Within AM05, HfZr2Pb3O9 (P3m1) (remark: doubtful: it includes the strain energy of another functional's geometry) is found to have an energy of formation of -2.53 eV/atom. Within PET-OMat-S (machine-learned potential), TiCoAg (I4mm) is found to have a bulk modulus of 127 GPa. GaSc2N3 (P-3m1) (-1% (0001) biaxial strain) was studied in DFT-PBEsol, where its energy relative to the unstrained cell equals 3.662 meV/atom and its mean in-plane stress, positive in tension equals -5.286 GPa. SrP4 (P2_1/c) was studied in PET-MAD-S 1.6 (machine-learned potential), where its bulk modulus equals 45 GPa. Sr2Sb2O5 (C2/m) was studied in DFT-PBEsol, where its energy of formation equals -1.95 eV/atom. PtTiSr (P4/nmm) (using the SrHfPt cell parameters) was studied in DFT (r2SCAN), where its resistivity times mean free path, ρλ (along c) equals 116.2 10⁻¹⁶ Ω m². CuAgAuPd (P4mm) was studied in r²SCAN+D3(BJ)-ATM+SOC, where its volume equals 15.1 Å³/atom. HfTi2S6 (P-31m) (-1.5% biaxial strain in the (0001) plane) was studied in DFT (LDA), where its lowest optical phonon at the zone centre (negative if imaginary) equals 90.30 cm⁻¹. Within hybrid DFT (HSE06), zincblende mercury sulfide is found to have a volume of 25.9 Å³/atom. In the lab, it shows a volume of 25.05 Å³/atom (diffraction). Within DFT (LDA), Al2GaY (P4/mmm) is found to have a volume of 18.2 Å³/atom. Zn3Pt (I4/mmm) was studied in DFT (LDA), where its resistivity times mean free path, ρλ (in the basal plane) equals 9.661 10⁻¹⁶ Ω m² and its resistivity times mean free path, ρλ (along c) equals 15.81 10⁻¹⁶ Ω m². Within DFT (r2SCAN), antiperovskite Sr3SnO (Pm-3m) (+2.4% biaxial strain in the (001) plane) is found to have a density of 4.674 g/cm³, a mean distance to the nearest neighbour of 2.803 Å, a shortest distance from Sn to its first shell of neighbours of 3.662 Å, a longest distance from Sn to its first shell of neighbours of 3.727 Å and a strain normal to the (001) plane of -1.203 %. When unstrained Sr3SnO (perovskite type, Pm-3m) is measured, the density is 4.78 g/cm³. Within DFT-PBEsol, CdLaSi (I4_1md) is found to have a density of states within about 0.2 eV of the Fermi level of 0.653 states/eV per atom, a shear modulus (Hill average) of 46.84 GPa, a Young's modulus (Hill average) of 116.6 GPa, an elastic constant C11 of 126.6 GPa, an elastic constant C12 of 44.24 GPa and an elastic constant C13 of 48.23 GPa. ordered AsSbS1.5Se1.5 (R3m) was studied in DFT (r2SCAN), where its theoretical band gap equals 0.58 eV. Within PET-OMat-S (machine-learned potential), WMo2C3 (Amm2) is found to have a shear modulus (Hill average) of 240.0 GPa, a Young's modulus (Hill average) of 587.7 GPa, a Poisson's ratio (Hill average) of 0.224, a longitudinal speed of sound in a polycrystal of 7.873 km/s, a transverse speed of sound in a polycrystal of 4.694 km/s and an elastic Debye temperature of 707.3 K. RbK3Na2Sb2 (P3m1) was studied in DFT (LDA), where its mean electron mass equals 0.12 m_e.